DFT results

AlSb [Pa-3] / GGA-PBEsol / lattice constant a: 7.518 Å / density: 4.650 g/cm³ / mean distance to the nearest neighbour: 2.651 Å; vs observed: AlSb (F-43m): density = 4.18 g/cm³ (solid at its melting point)
MgPb2TeO6 [I4/mmm] / GGA-PBE / lattice constant a: 5.709 Å / lattice constant c: 8.072 Å / density: 8.361 g/cm³ / mean distance to the nearest neighbour: 2.142 Å
Pb2TiTaO6 [P4/mmm], +1.6% uniaxial strain along [110] / GGA-PBE / lattice constant a: 4.048 Å / lattice constant c: 8.071 Å / density: 9.286 g/cm³ / mean distance to the nearest neighbour: 2.160 Å / shortest distance from Ti to its first shell of neighbours: 2.024 Å / longest distance from Ti to its first shell of neighbours: 2.026 Å
ZrTaNbVC4 [R3m], +1% biaxial strain in the (0001) plane / GGA-PBEsol / lattice constant a: 3.164 Å / lattice constant c: 30.35 Å / density: 8.786 g/cm³ / mean distance to the nearest neighbour: 2.200 Å / shortest distance from Zr to its first shell of neighbours: 2.283 Å / longest distance from Zr to its first shell of neighbours: 2.308 Å
Ba2CuCr2P4 [Ibam] / GGA-PBE / lattice constant a: 11.82 Å / lattice constant b: 11.90 Å / lattice constant c: 5.563 Å
SiO2 [P6_222], -0.5% uniaxial strain along [0001] / GGA-PBE / lattice constant a: 5.117 Å / lattice constant c: 5.560 Å / density: 2.374 g/cm³ / mean distance to the nearest neighbour: 1.622 Å / shortest distance from O to its first shell of neighbours: 1.622 Å / longest distance from O to its first shell of neighbours: 1.622 Å; vs observed: unstrained SiO2 (high-temperature quartz, P6222): a = 5, c = 5.46 Å (high-temperature phase, above 573 C); unstrained SiO2 (β-quartz, P6222): density = 2.53 g/cm³ (high-temperature form)
MnBiS2Cl [C2/m], +1% biaxial strain in the (001) plane / GGA-PBEsol / lattice constant a: 12.37 Å / lattice constant b: 3.873 Å / lattice constant c: 9.111 Å / density: 5.529 g/cm³ / mean distance to the nearest neighbour: 2.544 Å / shortest distance from Bi to its first shell of neighbours: 2.629 Å
Y2In2AlN5 [Imm2], at 9 GPa / GGA-PBE / lattice constant a: 3.254 Å / lattice constant b: 4.706 Å / lattice constant c: 16.10 Å / density: 6.794 g/cm³ / mean distance to the nearest neighbour: 2.239 Å / shortest distance from In to its first shell of neighbours: 2.228 Å
HfZr3C3N [R3m], +0.8% biaxial strain in the (0001) plane / r²SCAN / lattice constant a: 3.327 Å / lattice constant c: 32.14 Å / density: 8.118 g/cm³ / mean distance to the nearest neighbour: 2.316 Å / shortest distance from N to its first shell of neighbours: 2.361 Å / longest distance from N to its first shell of neighbours: 2.365 Å
Zn2AsBr [P2], -0.8% biaxial strain in the (001) plane / PBE+D3(BJ) / lattice constant a: 6.988 Å / lattice constant b: 4.076 Å / lattice constant c: 9.440 Å / density: 5.291 g/cm³ / mean distance to the nearest neighbour: 2.416 Å / shortest distance from As to its first shell of neighbours: 2.370 Å
PbTiO3 [I4/mcm], at 16 GPa / GGA-PBE / lattice constant a: 5.456 Å / lattice constant c: 7.764 Å / density: 8.711 g/cm³ / mean distance to the nearest neighbour: 2.074 Å / shortest distance from O to its first shell of neighbours: 1.936 Å / longest distance from O to its first shell of neighbours: 1.941 Å; vs observed: PbTiO3 (P4mm) at ambient pressure: density = 7.94 g/cm³
Mg2CdZnO4 [C2/m] / GGA-PBEsol / lattice constant a: 10.24 Å / lattice constant b: 3.076 Å / lattice constant c: 5.367 Å / density: 5.789 g/cm³ / mean distance to the nearest neighbour: 2.117 Å / β of the conventional cell: 99.88 °
InGaO3 [Cm], +1.5% uniaxial strain along [010] / GGA-PBEsol / lattice constant a: 12.41 Å / lattice constant b: 3.278 Å / lattice constant c: 6.026 Å / density: 6.379 g/cm³ / mean distance to the nearest neighbour: 1.943 Å / shortest distance from O to its first shell of neighbours: 1.850 Å
GeSiCSn [P3m1] / GGA-PBEsol / lattice constant a: 3.687 Å / lattice constant c: 18.69 Å / density: 5.241 g/cm³ / mean distance to the nearest neighbour: 2.159 Å
CoAl [R-3m], no spin / GGA-PBEsol / lattice constant a: 2.668 Å / lattice constant c: 11.53 Å / density: 6.022 g/cm³ / mean distance to the nearest neighbour: 2.463 Å; vs observed: CoAl (B2, Pm-3m): density = 6.14 g/cm³ (from lattice parameters)
Er2CoSi2 [C2/m] / GGA-PBE / lattice constant a: 10.31 Å / lattice constant b: 4.107 Å / lattice constant c: 9.903 Å / β of the conventional cell: 119.1 °; vs observed: a = 10.285, b = 4.114, c = 9.884 Å (X-ray diffraction, on the paper's own axes)
CuFeV4O12 [P-1], +1% uniaxial strain along [100] / DFT-LDA / lattice constant a: 5.077 Å / lattice constant b: 6.649 Å / lattice constant c: 7.010 Å / density: 3.940 g/cm³ / mean distance to the nearest neighbour: 1.720 Å / shortest distance from O to its first shell of neighbours: 1.638 Å
AlB7N8 [Cm], at 1 GPa / r²SCAN+D3(BJ) / lattice constant a: 13.90 Å / lattice constant b: 2.554 Å / lattice constant c: 8.849 Å / density: 2.404 g/cm³ / mean distance to the nearest neighbour: 1.455 Å / shortest distance from B to its first shell of neighbours: 1.384 Å
Mn3Ga [Pm-3n], -0.5% uniaxial strain along [111] / GGA-PBEsol / lattice constant a: 4.478 Å / density: 8.677 g/cm³ / mean distance to the nearest neighbour: 2.305 Å / shortest distance from Ga to its first shell of neighbours: 2.502 Å / longest distance from Ga to its first shell of neighbours: 2.504 Å / mean transverse strain: 0.190 %; vs observed: unstrained Mn3Ga (tetragonal, I4/mmm): density = 7.184 g/cm³ (300 K, from X-ray cell)
LiBiO3 [R-3c] / GGA-PBEsol / lattice constant a: 5.395 Å / lattice constant c: 14.22 Å / density: 7.335 g/cm³ / mean distance to the nearest neighbour: 1.949 Å
orthorhombic PtSi, -0.8% uniaxial strain along [001] / GGA-PBE / lattice constant a: 5.662 Å / lattice constant b: 3.644 Å / lattice constant c: 5.945 Å / density: 12.09 g/cm³ / mean distance to the nearest neighbour: 2.437 Å / shortest distance from Si to its first shell of neighbours: 2.437 Å; vs observed: PtSi (oP8, Pnma): a = 5.93 Å (on the paper's own axes); unstrained PtSi (orthorhombic, Pnma): density = 12.4 g/cm³ (298 K)
ZnCd3Te4 [P-43m] / GGA-PBE / lattice constant a: 6.487 Å / density: 5.554 g/cm³ / mean distance to the nearest neighbour: 2.753 Å
Hf3BC2 [I4/mmm] / GGA-PBE / lattice constant a: 3.330 Å / lattice constant c: 14.08 Å / density: 12.13 g/cm³ / mean distance to the nearest neighbour: 2.303 Å / shortest distance from B to its first shell of neighbours: 2.355 Å / longest distance from B to its first shell of neighbours: 2.392 Å
ScNbZr2F6 [Amm2] / rVV10 (remark: doubtful: the cell's symmetry or starting geometry may have kept it from a lower structure) / lattice constant a: 5.629 Å / lattice constant b: 3.150 Å / lattice constant c: 17.81 Å / density: 4.567 g/cm³ / mean distance to the nearest neighbour: 2.199 Å / shortest distance from Zr to its first shell of neighbours: 2.122 Å
Sb4Al2P3As3 [P3m1] / PBE+D3(BJ) / lattice constant a: 3.871 Å / lattice constant c: 25.49 Å / density: 4.311 g/cm³ / mean distance to the nearest neighbour: 2.534 Å / shortest distance from Sb to its first shell of neighbours: 2.617 Å / longest distance from Sb to its first shell of neighbours: 2.701 Å
Pb2CdSeTe2 [I4mm] / r²SCAN / lattice constant a: 4.455 Å / lattice constant c: 18.69 Å / density: 7.709 g/cm³ / mean distance to the nearest neighbour: 3.011 Å / shortest distance from Cd to its first shell of neighbours: 2.816 Å / longest distance from Cd to its first shell of neighbours: 3.154 Å
HgZnTe2 [R3m], +2% biaxial strain in the (0001) plane / GGA-PBEsol / lattice constant a: 4.536 Å / lattice constant c: 21.54 Å / density: 6.766 g/cm³ / mean distance to the nearest neighbour: 2.696 Å / shortest distance from Hg to its first shell of neighbours: 2.805 Å / longest distance from Hg to its first shell of neighbours: 2.809 Å
GaAl3N4 [Cm], -1.5% biaxial strain in the (001) plane / GGA-PBEsol / lattice constant a: 11.28 Å / lattice constant b: 3.083 Å / lattice constant c: 5.441 Å / density: 4.093 g/cm³ / mean distance to the nearest neighbour: 1.884 Å / shortest distance from N to its first shell of neighbours: 1.872 Å
PbVCSn [Pmm2], at 10 GPa / GGA-PBE / lattice constant a: 3.002 Å / lattice constant b: 3.111 Å / lattice constant c: 8.132 Å / density: 8.503 g/cm³ / mean distance to the nearest neighbour: 2.208 Å / mean distance from the Pb site to its 8 nearest neighbours: 3.081 Å
In5Al2P2As5 [R3m], +1% uniaxial strain along [0001] / GGA-PBEsol / lattice constant a: 4.170 Å / lattice constant c: 72.46 Å / density: 4.859 g/cm³ / mean distance to the nearest neighbour: 2.542 Å / shortest distance from As to its first shell of neighbours: 2.462 Å / longest distance from As to its first shell of neighbours: 2.657 Å
Li2CaSiO4 [I-42m], at 7.5 GPa / GGA-PBEsol / lattice constant a: 4.959 Å / lattice constant c: 6.176 Å / density: 3.193 g/cm³ / mean distance to the nearest neighbour: 1.791 Å / shortest distance from O to its first shell of neighbours: 1.637 Å / longest distance from O to its first shell of neighbours: 1.637 Å; vs observed: Li2CaSiO4 (tetragonal I-42m) at ambient pressure: a = 5.047, c = 6.486 Å
alpha-Pt2Si, -0.5% biaxial strain in the (001) plane / GGA-PBEsol / lattice constant a: 3.910 Å / lattice constant c: 5.981 Å / density: 15.19 g/cm³ / mean distance to the nearest neighbour: 2.461 Å / shortest distance from Pt to its first shell of neighbours: 2.461 Å / longest distance from Pt to its first shell of neighbours: 2.991 Å; vs observed: unstrained Pt2Si (tetragonal, I4/mmm): a = 3.933, c = 5.91 Å; unstrained Pt2Si (α, ZrH2 type, I4/mmm): density = 15.196 g/cm³ (at 34 at.% Si, X-ray density)